Calculated properties

vdW-DF3-opt2 predicts that HoOF (space group R-3m) has an enthalpy of formation of -4.12 eV atom⁻¹. Measurements on HoOF (R-3m) find a formation enthalpy of -1220 kJ/mol (powder, 298 K, oxide melt drop solution calorimetry).

HSE06 gives La7Cu16FeO32 (space group C2) (remark: the magnetic order is undecided) a maximum on-site magnetic moment of 4.06 Bohr magnetons, a magnetization of 0.05 T and an E(lowest non-FM order) − E(FM) of -18 meV per magnetic atom.

r2SCAN+U gives NiNb2O6 (space group P42/mnm) a volume of 11.3 Å³ per atom. Experiment gives NiNb2O6 (Pbcn) a volume of 11.09 Å³/atom (diffraction).

r2SCAN+rVV10 gives rock-salt LuBi (space group Fm-3m) an elongation of the Wulff polyhedron of 1, a flatness of the crystal's equilibrium form of 1, a fraction of the Wulff shape covered by the predominant {hkl} family of 100 %, an area-weighted mean surface energy from the Wulff construction of 0.713 J/m2, a formation energy E_f of 5 nm NPs of -0.734 eV atom⁻¹ and an equilibrium crystal shape (ECS) sphericity Ψ of 0.81.